DFT results

tetragonal MgBeSe2 in P-4m2 by SOGGA => volume 21 Å³ per atom
SrCa3Cl4Br4 in Cm by SevenNet-l3i5 (machine-learned potential) => volume 31 Å³ per atom
monoclinic BaSr2NiO4 in C2/c by DFT-r2SCAN => volume 16 Å³ per atom
hexagonal Sr2NiCuP2 in P-6m2 by DFT-r2SCAN => volume 20 Å³ per atom
tetragonal Zn2SnPbSb4 in I-4, under 6 GPa pressure by DFT-r2SCAN => volume 29 Å³ per atom
CdAlInS4 in I-4 by DFT-PBEsol => volume 24 Å³ per atom
Ba2SiTe4 in P21/m by PET-OMat-S (machine-learned potential) => volume 39 Å³ per atom
Sn5GeSi3C in Cm by DFT-PBEsol => volume 25 Å³ per atom
cubic Ti3PtN in Pm-3m by DFT-PBEsol => volume 13 Å³ per atom
fluorite-type CoSi2 in Fm-3m by DFT (LDA) => volume 12 Å³ per atom [measured: volume = 12.87 Å³/atom (diffraction)]
BaMgAsBr in P4/nmm, -1% biaxial strain in the (110) plane by PET-OMAD-S (machine-learned potential) => volume 28 Å³ per atom
tetragonal LaNiSb2 in P4/nmm, +1% (110) biaxial strain by DFT-PBEsol => volume 24 Å³ per atom
cubic TiPdNiAl in F-43m by DFT-PBEsol => volume 14 Å³ per atom
AlS in R-3m by HSE06+D3(BJ) => volume 21 Å³ per atom
cubic Hf3Sn in Pm-3n by DFT-r2SCAN => volume 22 Å³ per atom
monoclinic V2Au in C2/m, -1.6% strain applied along the [001] axis by r²SCAN+SOC => volume 14 Å³ per atom
tetragonal GaAl4As4Sb in I-4m2 by mBEEF => volume 24 Å³ per atom
R-Nb2O5 in C2/m, -3% uniaxial strain along [001] by BLYP => volume 14 Å³ per atom [measured: unstrained Nb2O5 (C2/m): volume = 14.64 Å³/atom (diffraction)]
rhombohedral CrCuSi2Te6 in R3 by r²SCAN+D3(BJ) => volume 27 Å³ per atom
monoclinic Sc6Bi2SbS3 in C2/m by DFT-HSE06 => volume 21 Å³ per atom
cubic HfNiCuIn in F-43m, -1% (001) biaxial strain by DFT-r2SCAN => volume 15 Å³ per atom
rhombohedral ordered In0.5Ga0.5N in R-3m, under 3 GPa pressure by vdW-DF-C09 => volume 11 Å³ per atom
BaBePH in P3m1 by DFT-r2SCAN => volume 17 Å³ per atom
rhombohedral Cd2Zn4S5Se in R3m by DFT-r2SCAN => volume 22 Å³ per atom